Simulation summary

Crystal	Space group	Case	Theory	Remark	Result	measured
As2 Ba1 Ni2 O8	R-3, #148	for T = 300 K	r²SCAN+U	-	lattice thermal conductivity (κ<sub>l</sub>) along [100] 4.6 W m-1 K-1; lattice thermal conductivity along the b axis 4.6 W m-1 K-1; phonon thermal conductivity parallel to c 1.8 W m-1 K-1	-
Mo1 Na2 O6 Se1	P2<sub>1</sub>3, #198	-	HSE06	-	electronic part of the relative permittivity (ε<sub>el</sub>) 2.99; refractive index (RI) 1.73; linear birefringence 0.000; sub-bandgap reflectance 0.071; electronic polarizability 13.8 Å³ per formula unit	-
O6 Ta1 V2	Amm2, #38	-	r²SCAN+U	-	rms displacement of Ta along the a axis at 298 K 0.059 Å; rms vibrational amplitude of Ta in the b direction at 298 K 0.064 Å; 298 K rms displacement ⟨u_c²⟩^(1/2) of tantalum atoms 0.057 Å; rms displacement of V along the a axis at 298 K 0.056 Å; rms vibrational amplitude of V in the b direction at 298 K 0.062 Å; 298 K rms displacement ⟨u_c²⟩^(1/2) of vanadium atoms 0.061 Å	-
Ga5 Pd1	I4/mcm, #140	-	r2SCAN	-	max. phonon frequency 270 cm^-1; average phonon frequency 124 cm^-1; θ<sub>D</sub> (from mean phonon frequency) 238 K; width of the widest forbidden frequency range between phonon bands 45 cm^-1; zero-point vibrational energy (ZPVE) 23.0 meV/atom; specific heat capacity at constant volume c<sub>V</sub> (T = 298 K) 0.318 J/(g K)	Debye temperature = 304 K (single crystal, calorimetric, T³ term of normal-state heat capacity)
As2 S5	C2/c, #15	-	r²SCAN+SOC	-	thermoelectric power of the undoped crystal at 900 K with density-of-states scattering -185 uV/K	-
Bi3 In1 Se6	R3m, #160	valence-band holes	r²SCAN+SOC	The undoped crystal's own electrons and holes change the coefficient by 10 μV/K or more up to 10¹⁸ per cm³ at 300 K, up to 10¹⁹ at 600 K and up to 10²⁰ at 900 K, and the second set's often at heavier doping and lower temperature too. Those values, of which some even have their sign reversed, hang on the gap, and on giving electrons and holes the same relaxation time. r2SCAN usually makes a gap too narrow. HSE06 gives these bands a gap of 0.30 eV	thermoelectric power at 600 K and a carrier density of 1e+18 cm⁻³ -54 uV/K; thermoelectric power at 600 K and a carrier density of 1e+19 cm⁻³ 227 uV/K; thermoelectric power at 600 K and a carrier density of 1e+20 cm⁻³ 148 uV/K; thermoelectric power at 600 K and a carrier density of 1e+21 cm⁻³ 104 uV/K	-
B2 Er2 Na2 O10 Te1	P2<sub>1</sub>/c, #14	-	r2SCAN	-	highest polar LO phonon frequency 1468 cm^-1	-
zabuyelite (Li<sub>2</sub>CO<sub>3</sub>)	-	-	r2SCAN	-	rms displacement of O along the a axis at 298 K 0.099 Å; rms vibrational amplitude of O in the b direction at 298 K 0.093 Å; 298 K rms displacement ⟨u_c²⟩^(1/2) of oxygen atoms 0.144 Å	-
Cu1 In1 S1 Te1	Cc, #9	-	r²SCAN+rVV10	-	calculated direct band gap with SOC 0.41 eV	-
Al1 In1 O6 Ru1	P-31c, #163	-	r2SCAN	without LO-TO splitting	highest phonon wavenumber at q = 0 (without LO–TO splitting) 734 cm^-1	-
B2 Ge1 O6 Sr1	R-3, #148	-	r2SCAN	-	static k value 8.9	-
Mo1 Se1 Te1	R3m, #160	for T = 300 K	r²SCAN+rVV10	-	median group velocity of heat-carrying phonons along the direction of highest thermal conductivity 2.2 km s⁻¹; median lifetime of the phonons responsible for heat conduction along the easiest heat-flow direction 30 ps	-
Ca3 Ge2 P4	P2<sub>1</sub>/c, #14	valence-band holes	HSE06+SOC	-	thermoelectric power at 900 K and a carrier density of 1e+18 cm⁻³ 585 uV/K; thermoelectric power at 900 K and a carrier density of 1e+19 cm⁻³ 389 uV/K; thermoelectric power at 900 K and a carrier density of 1e+20 cm⁻³ 203 uV/K; thermoelectric power at 900 K and a carrier density of 1e+21 cm⁻³ 89 uV/K	-
Cu2 O3	Fdd2, #43	-	r2SCAN	-	max. phonon frequency 657 cm^-1; highest long-wavelength LO phonon frequency ω<sub>LO</sub> 657 cm^-1; average phonon frequency 391 cm^-1; θ<sub>D</sub> (from mean phonon frequency) 750 K; width of the widest forbidden frequency range between phonon bands 57 cm^-1; zero-point vibrational energy (ZPVE) 72.7 meV/atom	-
Ge1 Sb2 Te4	R3m, #160	-	r²SCAN+SOC	The undoped crystal's own electrons and holes change the coefficient by 10 μV/K or more up to 10¹⁹ per cm³ at 300 K, up to 10²⁰ at 600 K and up to 10²⁰ at 900 K, and the second set's often at heavier doping and lower temperature too. Those values hang on the overlap, and on giving electrons and holes the same relaxation time. r2SCAN can close a real gap. HSE06 gives these bands no gap	equilibrium electron-hole pair density of the undoped crystal at 300 K 1.5e+19 cm^-3; equilibrium electron-hole pair density of the undoped crystal at 600 K 2.9e+19 cm^-3; equilibrium electron-hole pair density of the undoped crystal at 900 K 6e+19 cm^-3	-
Ge1 Li2 O4 Rb2	P-1, #2	-	HSE06	-	electronic part of the relative permittivity (ε<sub>el</sub>) 2.66; refractive index (RI) 1.63; linear birefringence 0.024; sub-bandgap reflectance 0.058; electronic polarizability 11.5 Å³ per formula unit	-